First-principles data

the Co-Ag-Cu-In compound CoAg$_{2}$CuIn$_{2}$ in P3m1, no. 156 was studied in DFT (PBEsol), where its density of states within about 0.2 eV of the Fermi energy equals 0.657 states/eV per atom, its spin polarisation of the electronic states near the Fermi level equals -45.71 % and its highest spin magnetic moment among all atomic sites equals 0.766 Bohr magnetons.

Within HSE06 hybrid DFT, Sc$_{5}$SeTe$_{4}$ in R-3m, no. 166 is found to have a density of states within about 0.2 eV of the Fermi energy of 0.573 states/eV per atom.

Within LAK, CuAl2-type FeGe$_{2}$ (+1.5% uniaxial strain along [001]) is found to have a density of states within about 0.2 eV of the Fermi energy of 0.362 states/eV per atom, a spin polarisation of the electronic states near the Fermi level of 7.58 %, a highest spin magnetic moment among all atomic sites of 2.535 Bohr magnetons, an E$_{strain}$ of 1.912 meV/atom and a uniaxial stress (tension positive) of 2.719 GPa. Experimentally, unstrained FeGe2 (I4/mcm) has an ordered moment of 1.2 μB (for Fe).

Within r2SCAN+D3(BJ), In4Bi2SeS in I-4m2 is found to have a density of states within about 0.2 eV of the Fermi energy of 0.276 states/eV per atom.

Within HSE06 hybrid DFT, NbFeAs in P-62m (remark: not the ground state) is found to have a density of states within about 0.2 eV of the Fermi energy of 0.364 states/eV per atom, a spin polarisation of the electronic states near the Fermi level of -1.12 % and a highest spin magnetic moment among all atomic sites of 2.666 Bohr magnetons.

Within rSCAN, the V-Ir-Zn compound V$_{2}$Ir$_{3}$Zn in P4/mmm, no. 123 (at 1.5 GPa) is found to have a density of states within about 0.2 eV of the Fermi energy of 0.861 states/eV per atom.

Within DFT-LDA, the Ir-Cu-Al compound IrCu$_{2}$Al$_{4}$ in Cmmm, no. 65 is found to have a density of states within about 0.2 eV of the Fermi energy of 0.246 states/eV per atom.

Within r2SCAN meta-GGA, Y3N2 in R-3m is found to have a density of states within about 0.2 eV of the Fermi energy of 0.581 states/eV per atom.